RbGaCuAs2 in P-4m2; PET-MAD-S 1.6 (machine-learned potential) (remark: without LO-TO splitting); highest-frequency Γ mode without LO–TO splitting 240 cm-1
cadmium telluride, ε_[001] = -0.8%, uniaxial; DFT-PBE; mean atomic volume 35.8 Å³/atom; vs observed: unstrained CdTe (F-43m): volume 34.01 Å³/atom (diffraction)
rhombohedral AsB2Sb in R3m, rhombohedral; HSE06@PBE; computed Eg^dir 1.985 eV
rhombohedral ordered Ga0.75Al0.25As in R3m, rhombohedral, ε_[1-100] = +2%, uniaxial; GFN1-xTB (tight binding); strain energy Es 2.231 meV per atom; tension-positive uniaxial stress 1.539 GPa
tetragonal HgNa2O2 in I4/mmm, tetragonal, +2.4% shear deformation between [100] and [001]; DFT-PBE; computed bandgap 1.67 eV
MgS2Sn, two-dimensional (2D) nanosheet, uniaxial ε = +2% along the shortest lattice translation; DFT-PBE (remark: doubtful); hole conductivity effective mass (directional harmonic mean) 1.434 m₀
monoclinic ordered Sn0.5Ge0.5O2 in P2/c, monoclinic, (100)-plane biaxial strain: -1.2%; DFT-PBEsol; static dielectric constant ε0 14.1
Ca2SnO4 in Pbam, -1.5% uniaxial strain along [001]; DFT-r2SCAN; computed bandgap 3.62 eV; vs observed: unstrained Ca2SnO4 (Pbam): band gap 5.05 eV
hexagonal CoNb3S6 in P6_322, hexagonal, (0001)-plane biaxial strain: -3%; DFT-PBEsol; (0001) out-of-plane strain 1.831 %
rhombohedral CdSnTe2 in R-3m, rhombohedral; DFT-PBEsol; density of states N(E) averaged over approximately EF ± 0.2 eV 0.276 states/eV per atom; mean magnitude of the group velocity on the Fermi surface 6.537 10⁵ m/s
BiCoO2F2 in C2/c; DFT-r2SCAN; maximum site-projected spin moment 3.060 μB
orthorhombic ordered Sn0.25Si0.75O2 in Cmmm, orthorhombic; rigid-ion Morse (force field); mean atomic volume 9.2 Å³/atom